DFT results

With AFQMC on cohesion (with the RPA's size correction), we obtain for YScO2(O2) [Cm, #8] an AFQMC atomization energy per atom of 6.349 eV per atom and a proportion of the cohesion energy arising from correlation effects of 34 %.
With r²SCAN, we obtain for Co2Ga3 [P-3m1, #164] a ρ of 8.06 g/cm^3, a decomposition energy (negative if stable) of 33 meV per atom, an E_coh of 3.76 eV per atom and a density of states at the Fermi energy of 0.62 per eV per atom.
With HSE, we obtain for KBaP3O9 [P-1] a calculated smallest valence-to-conduction band separation at the same k-point of 7.48 eV.
Calculations on the (101) facet of chalcopyrite AgGaTe2 with r²SCAN yield a surface energy per unit area of 0.31 J/m2.
With r²SCAN, we obtain for BaPdS2 [Cmcm, #63] an E_f of -1.44 eV per atom.
With r²SCAN, we obtain for MgCu4Sn [F-43m] an atomic volume of 14.2 Å^3/atom.
With AFQMC on cohesion (against r2SCAN+rVV10), we obtain for Ba4Bi2O [I4/mmm, #139] an AFQMC correction to the cohesive energy of -0.29 eV per atom.
Calculations on Ba2SiTe4 [P21/m, #11] with HSE yield a calculated smallest valence-to-conduction band separation at the same k-point of 1.83 eV.
Calculations on pyrite-type CoPS with r2SCAN+rVV10 yield an E_f of -0.63 eV per atom.
Calculations on ScAuGe [P63mc, #186] with the RPA on the bulk modulus (on r2SCAN's orbitals) yield a bulk modulus K calculated within the RPA of 115 GPa.
Experimentally, BAs (F-43m) has a shear modulus of 128 GPa (cubic) and a Young's modulus of 388 GPa (cubic, single crystal). With r2SCAN+rVV10, we obtain for cubic BAs [F-43m] a shear modulus G of 138 GPa and an E of 313 GPa.
With r²SCAN, we obtain for BaMg2Al2N4 [Cm, #8] a total magnetic moment per atom of 0.00 μB per atom.
With r²SCAN, we obtain for Ti3SnN [Pm-3m, #221] an atomic volume of 14.9 Å^3/atom.
With r²SCAN, we obtain for the (114) surface of D023 MnPd3 [I4/mmm] a workfunction of 4.76 eV.
With r2SCAN+U, we obtain for Fe7Ti3O15 [Cc, #9] a ρ of 4.95 g/cm^3 and a decomposition energy (negative if stable) of 30 meV per atom.
With r²SCAN, we obtain for Li5NbO5 [C2/m, #12] an E_f of -2.45 eV per atom.
Calculations on La2Pd2Sn [C2/c, #15] with r²SCAN yield a total magnetic moment per atom of 0.00 μB per atom.
With r²SCAN, we obtain for MnNi6Zn [P4/mmm] a total magnetic moment per atom of 0.83 μB per atom.
With r²SCAN, we obtain for OsGe2 [C2/m, #12] a bulk elastic modulus of 181 GPa.
Calculations on the (0001) facet of K2Al2Sb2O7 [P-3m1, #164] with r²SCAN yield a VBM depth below vacuum of 4.93 eV.
Calculations on Rb2S2 [P-62m, #189] with diffusion Monte Carlo on cohesion (with LDA's fixed nodes) yield a DMC cohesive energy of 2.98 eV per atom.
With r²SCAN, we obtain for Li2B2Se5 [C2/c, #15] a shear modulus G of 32 GPa and an E of 78 GPa.
With r²SCAN, we obtain for Y3HfN4 [C2/m, #12] an E_f of -1.98 eV per atom.
With r²SCAN, we obtain for PbZrO4 [I41/a, #88] an E_f of -2.31 eV per atom.
In the lab, Cu2MgSiS4 (Pmn21) shows a volume of 18.83 Å³/atom (293 K, diffraction). Calculations on wurtz-stannite Cu2MgSiS4 with r2SCAN+rVV10 yield an atomic volume of 18.4 Å^3/atom.
Calculations on the (11-23) facet of ZrNiGa [P-62c, #190] (spin-unpolarized) with r²SCAN yield a surface energy per unit area of 2.02 J/m2.
Calculations on CaSiN2 [Cmce, #64] with AFQMC on cohesion (against r2SCAN) yield an AFQMC correction to the cohesive energy of -0.05 eV per atom.
Calculations on Zn8Se7S [F-43m, #216] with r2SCAN+rVV10 yield a bulk elastic modulus of 69 GPa.
Calculations on SrZrGeO5 [C2/c, #15] with r2SCAN+rVV10 yield an E_f of -3.04 eV per atom.
With r²SCAN, we obtain for NiAs-type ScTe [P63/mmc, #194] a shear modulus G of 37 GPa and an E of 94 GPa.
Calculations on the (001) facet of VMn2B4 [Immm, #71] with r²SCAN yield a workfunction of 3.48 eV.
Calculations on La3FeO6 [Cmc21] with r²SCAN yield a total magnetic moment per atom of 0.50 μB per atom.